First-principles data

* ScFe$_2$Pt$_9$ [P4/mmm]: LDA (remark: not the ground state) density of states within about 0.4 eV of the Fermi level 1.005 states/eV per atom, spin polarisation near the Fermi level -26.10 %, largest spin moment on one atom 3.053 μB
* YCuTe$_2$ [P2/m], Ag incorporated on the Cu sublattice, 12.5% Ag: HSE06 computed widest gap near the Fermi level 0.958 eV, computed gap between filled and empty levels 0.958 eV [experimental value: undoped YCuTe2 (low-temperature trigonal, P-3m1): band gap 0.6 eV (ceramic)]